Simulation summary

rev-vdW-DF2 predicts that triclinic Ga2Ge4O11 (P-1, no. 2) has a hole mass (harmonic mean over directions) of 3.768 m_e.
optB88-vdW gives tetragonal CsRbClI (P4mm, no. 99) (-2.4% equibiaxial strain in (001)) an energy relative to the unstrained cell of 6.662 meV/atom and a mean in-plane stress, positive in tension of -0.978 GPa.
r²SCAN gives monoclinic K2TaNbO6 (Pm, no. 6) a theoretical smallest direct gap of 2.824 eV.
PW91 predicts that Cd3SeTe2 (P-3m1) (remark: doubtful) has a density of states within about 0.2 eV of the Fermi level of 0.340 states/eV per atom.
r²SCAN gives GdScFe4 (F-43m) (at 12 GPa) (remark: not the ground state) a density of states within about 0.2 eV of the Fermi level of 0.896 states/eV per atom, a spin polarisation near the Fermi level of -43.65 % and a largest spin moment on one atom of 6.554 μB.
PBE gives monoclinic NaInI2O6 (Pc, no. 7) (+0.75% equibiaxial strain in (001)) a theoretical smallest direct gap of 1.136 eV.
r2SCAN+D3(BJ) gives trigonal W2Sn2S5Te3 (P3m1, no. 156) (-1% equibiaxial strain in (0001)) a density of states within about 0.4 eV of the Fermi level of 0.226 states/eV per atom, an energy relative to the unstrained cell of 2.560 meV/atom and a mean in-plane stress, positive in tension of -1.769 GPa.
TPSS gives tetragonal LaYAl2O6 (P4/mmm, no. 123) (cell parameters taken from LaYSc2O6) a theoretical band gap of 2.87 eV.
Experiment gives KNbO3 (orthorhombic perovskite, Amm2) a highest zone-centre phonon of 600 cm⁻¹ (ceramic, 300 K, Raman). PBE+D3(BJ) gives tetragonal potassium niobate (remark: without LO-TO splitting) a highest zone-center phonon of 605 cm⁻¹.
r²SCAN predicts that cubic Ba2ZrTiO6 (Fm-3m, no. 225) (-2% equibiaxial strain in (001)) (remark: without LO-TO splitting) has a highest zone-center phonon of 822 cm⁻¹.
SevenNet-0 (machine-learned potential) gives hexagonal AgAl (P-6m2, no. 187) ([0001] axis strained by +2.4%, remaining dimensions unchanged) an energy relative to the unstrained cell of 4.363 meV/atom and a uniaxial stress, positive in tension of 3.278 GPa.
PBEsol gives InAlO3 (Pm-3m) (on the lattice of LaAlO3) a theoretical band gap of 0.00 eV.
PBE gives tetragonal BaSrHf2O6 (P4/mmm, no. 123) an electron effective mass of 0.46 electron masses.
PBE predicts that orthorhombic Nb2WMo (Pmm2, no. 25) has a lattice constant a of 3.228 Å, a lattice constant b of 4.566 Å, a lattice constant c of 9.168 Å, a density of 11.44 g/cm³, a mean distance to the nearest neighbour of 2.775 Å and a shortest distance from W to its first shell of neighbours of 2.786 Å.
PBE gives NaSnP (P63mc) (remark: doubtful: it includes the strain energy of another functional's geometry) a formation energy of -0.31 eV per atom.
PBE predicts that cubic LiOsCa2O6 (Fm-3m, no. 225) has a density of 5.364 g/cm³, a mean distance to the nearest neighbour of 2.068 Å, a lattice constant a of 7.732 Å and a mean distance from the Ca site to its 12 nearest neighbours of 2.734 Å.
r²SCAN gives orthorhombic SrFe2Ta2O9 (Cmc21, no. 36) a largest spin moment on one atom of 3.960 μB.
When ScAlO3 (perovskite, Pnma) is measured, the density is 4.28 g/cm³. PBEsol gives tetragonal ScAlO3 (scandium aluminate) (I4/mcm, no. 140) a lattice constant a of 5.104 Å, a lattice constant c of 7.165 Å, a density of 4.267 g/cm³, a mean distance to the nearest neighbour of 1.909 Å, a shortest distance from Al to its first shell of neighbours of 1.791 Å and a longest distance from Al to its first shell of neighbours of 1.889 Å.
PBEsol predicts that trigonal Na2PdC2 (P-3m1, no. 164) (-1.2% equibiaxial strain in (0001)) has a volume of 17.5 Å³ per atom.
PBE gives trigonal FePtSe2 (P-3m1, no. 164) a density of states within about 0.2 eV of the Fermi level of 1.026 states/eV per atom, a mean Fermi velocity of 3.006 10⁵ m/s, a spin polarisation near the Fermi level of -53.46 % and a largest spin moment on one atom of 2.814 μB.
r²SCAN gives orthorhombic VRu2TaO8 (Cmm2, no. 35) a volume of 10.6 Å³ per atom.
GFN1-xTB (tight binding) gives cubic HfSi5N8 (F-43m, no. 216) a shear modulus (Hill average) of 108.1 GPa, a Young's modulus (Hill average) of 276.4 GPa, an elastic constant C11 of 335.4 GPa, an elastic constant C12 of 143.4 GPa and an elastic constant C44 of 117.1 GPa.
PBE predicts that tetragonal silver gallium sulfide (-2% equibiaxial strain in (001)) has a hole mass (harmonic mean over directions) of 0.386 m_e, an energy relative to the unstrained cell of 3.707 meV/atom and a mean in-plane stress, positive in tension of -1.310 GPa.
PET-MAD-S 1.6 (machine-learned potential) predicts that Sn3SiGe4 (P3m1) (+3% uniaxial strain along [0001]) has an energy relative to the unstrained cell of 7.057 meV/atom and a uniaxial stress, positive in tension of 2.751 GPa.